Computed values

At the r²SCAN level, cubic Zr3Al2O in P4132, cubic shows a specific surface energy of the easiest face in its most favourable termination of 1.67 J/m² and a work function Φ for the most stable facet and termination of 4.08 eV.

At the r²SCAN level, rhombohedral PdInSe2 in R-3m, rhombohedral shows a modulus of rigidity of 33 GPa and an elastic modulus (E) of 88 GPa.

At the HSE06 level, monoclinic YZrF7 in P21, monoclinic shows a calculated lowest direct bandgap of 8.43 eV.

At the r²SCAN level, hexagonal Hf4Pb2C3 in P-6m2, hexagonal shows a ΔEf of -0.81 eV/atom.

At the r²SCAN level, the (101) monoclinic BeSiAs2 surface in P21, monoclinic (remark: may be polar) shows a surface energy σ of 0.81 J/m².

At the G0W0 with spin-orbit coupling level, monoclinic Cs6AlSb3 in P21/m, monoclinic shows a calculated band gap of 1.59 eV.

At the r²SCAN level, tetragonal Ni3Al2Si in P4/mmm, tetragonal shows a B0 of 188 GPa.

According to an estimate of Ce³⁺'s light (PBEsol ΔSCF and a learned potential's force constants), SrCaBN2H in Pnma has an estimated Ce³⁺ Stokes shift of 0.42 eV and a predicted full width at half maximum of each of the two Ce³⁺ emission sub-bands at 300 K of 291 meV.

At the PBEsol level, tetragonal CaZn2Ge2 in I4/mmm, tetragonal shows a ΔEf of -0.35 eV/atom.

At the LDA level, orthorhombic W2MoAu2Si5 in Pmmn, orthorhombic (compare: mixture) shows a volume in the local-density approximation of 14.07 Å^3/atom and an E_form calculated within the LDA of -0.338 eV/atom.

According to r²SCAN+U, monoclinic MgNiO2 in C2/m, monoclinic has a modulus of rigidity of 122 GPa and an elastic modulus (E) of 301 GPa.

According to LDA, the (01-15) rhombohedral Zr2W3Re surface in R-3m, rhombohedral has a surface energy σ of 3.31 J/m².